Computed values

When RuP4 (P-1) is measured, a = 4.713 Å (diffraction, on the paper's own axes). We ran revTPSS on β-RuP4 (space group P-1) and found that its cell length a is 4.712 angstrom, its cell length b is 7.139 angstrom, its unit-cell edge length c is 7.516 angstrom, its interaxial angle alpha is 111.15 °, its unit cell parameter beta is 90.41 ° and its interaxial angle gamma is 100.35 °.

When blue bronze K3Mo10O30 is calculated with LDA, the cell length a is 17.780 angstrom, the cell length b is 7.481 angstrom, the unit-cell edge length c is 9.675 angstrom and the unit cell parameter beta is 117.04 °.